Calculated properties

Calculations on HfRuSn (space group F-43m) with GGA-PBEsol yield a mean atomic volume of 20.6 Å³/atom.

With LDA+U, we obtain for Pb2HfTiO6 (space group Cm) an effective mass of electrons of 0.37 m0.

With r²SCAN, we obtain for SrZn2PbTeSe3 (space group Pm) a mean atomic volume of 28.9 Å³/atom.

With GGA-PBEsol, we obtain for HfCrAg (space group P4/nmm) (fixed HfNbAg cell) (remark: without LO-TO splitting) a top zone-centre optical mode of 260 1/cm.

When unstrained BaZnO2 (P3121) is measured, the volume is 17.00 Å³/atom (diffraction). Calculations on BaZnO2 (space group Cmcm) ((010) in-plane biaxial strain of +1%) with PBEsol+D3(BJ) yield a mean atomic volume of 15.2 Å³/atom.

Calculations on Sn5S2Se2Te (space group R3m) with GW (G0W0 from r2SCAN) (remark: doubtful) yield a calculated minimum direct band gap of 0.344 eV.

Calculations on MnAl (space group Cmcm) with r²SCAN yield a mean atomic volume of 14.3 Å³/atom.

Calculations on Na2RuBr6 (space group R-3) with r2SCAN+rVV10 (remark: without LO-TO splitting) yield a top zone-centre optical mode of 227 1/cm.

Calculations on RbCsPtC2 (space group P3m1) with evGW0@r2SCAN yield a calculated minimum direct band gap of 1.875 eV.

Calculations on Sr2Bi2S7 (space group Imma) with SevenNet-0 (machine-learned potential) yield a minimum optical phonon frequency ω_min at the Γ point (imaginary modes negative) of -157.3 1/cm.

Calculations on TiP2O6F2 (space group P-3m1) with rVV10 yield an E_form of -2.65 eV per atom.

With MS-B86bl, we obtain for Ti2TaGe (space group Fm-3m) an E_form of -0.28 eV per atom.

With DFT-LDA, we obtain for Pb3Si5 (space group I-42m) (remark: doubtful: it includes the strain energy of another functional's geometry) an E_form of 0.35 eV per atom.

Calculations on Ca3MgO4 (space group Cmmm) (+1.6% strain along [001], no Poisson relaxation) with DD-RSH-CAM yield a calculated band gap of 7.20 eV.

With PBEsol+SOC, we obtain for AuAlTe2 (space group I-42d) an E_form of -0.21 eV per atom.

Calculations on Nb5MoSn2 (space group P-4m2) with r²SCAN yield an E_form of -0.21 eV per atom.

Experiment gives unstrained SnO2 (P42/mnm) a density of 6.95 g/cm³ (298 K). Experiment gives unstrained SnO2 (rutile, P42/mnm) a = 4.737, c = 3.186 Å (low temperature). Calculations on rutile SnO2 ((100) in-plane biaxial strain of -1%) with r²SCAN yield a c-axis length of 3.176 Å, a ρ of 6.920 g/cc, a mean nearest-neighbour distance of 2.061 Å, a smallest first-neighbour distance of oxygen of 2.061 Å, a longest O bond length in the first coordination shell of 2.062 Å and a relative change in the (100) interplanar spacing of 1.286 %.

Calculations on ordered Sn0.5Ge0.5O (space group P4mm) ((001) in-plane biaxial strain of -4.5%) with r2SCAN+rVV10 yield a mean atomic volume of 14.3 Å³/atom.

Calculations on Na2SrPbI6 (space group R3) with MVS yield an orientationally averaged effective hole mass (harmonic average) of 2.022 m0.

Calculations on ordered HgSe0.5Te0.5 (space group R3m) ((11-20) in-plane biaxial strain of +3%) with r²SCAN yield a relative change in the (11-20) interplanar spacing of -2.747 %.

Calculations on Mg3La3AlGa2Si3 (space group C2) with r2SCAN+SOC yield a density of states N(E) averaged over approximately E_F ± 0.4 eV of 0.360 states/eV per atom.

Calculations on Ga5N2P2As (space group R3m) (on the lattice of Al5N2P2As) with r²SCAN yield a density of states N(E) averaged over approximately E_F ± 0.2 eV of 0.050 states/eV per atom.

Calculations on TaW3Mo4 (space group Pmmm) with PET-OMat-S (machine-learned potential) yield a minimum optical phonon frequency ω_min at the Γ point (imaginary modes negative) of 98.42 1/cm.

With GGA-PBEsol, we obtain for Al4PAs2Sb (space group P-4m2) a bulk modulus B of 70 GPa.

Calculations on FeSb2 (space group I4/mcm) (fixed FeBi2 cell) with TM yield a total magnetic moment per atom of 0.84 μB/atom.

Calculations on Cd3MgS3Se (space group R3m) with GGA-PBEsol yield a θ_D from elastic constants of 223.3 K.

With GW (G0W0 from r2SCAN), we obtain for Cd3SnS3Te (space group R3m) a calculated minimum direct band gap of 2.533 eV.

With r2SCAN+D3(BJ)-ATM, we obtain for Au3NbSe3Te (space group R3m) an E_form of -0.34 eV per atom.

With r²SCAN, we obtain for MgHfZnGa (space group Pmmm) (+2.25% biaxial strain in the (010) plane) a unit-cell edge length a of 3.978 Å, a unit cell dimension b of 4.082 Å, a c-axis length of 4.392 Å, a ρ of 7.866 g/cc, a mean nearest-neighbour distance of 2.850 Å and a smallest first-neighbour distance of zinc of 2.850 Å.

With BEEF-vdW, we obtain for MAX-phase Zr2InN (+1.5% strain applied along the [0001] axis) a calculated band gap of 0.00 eV.

With HSE, we obtain for SnSi6C7 (space group I-4m2) a calculated minimum direct band gap of 1.974 eV.

In experiments on BaZrO3 (Pm-3m), the volume is 14.73 Å³/atom (diffraction). With r2SCAN+D3(BJ)-ATM, we obtain for BaZrO3 (space group R-3) a mean atomic volume of 16.3 Å³/atom.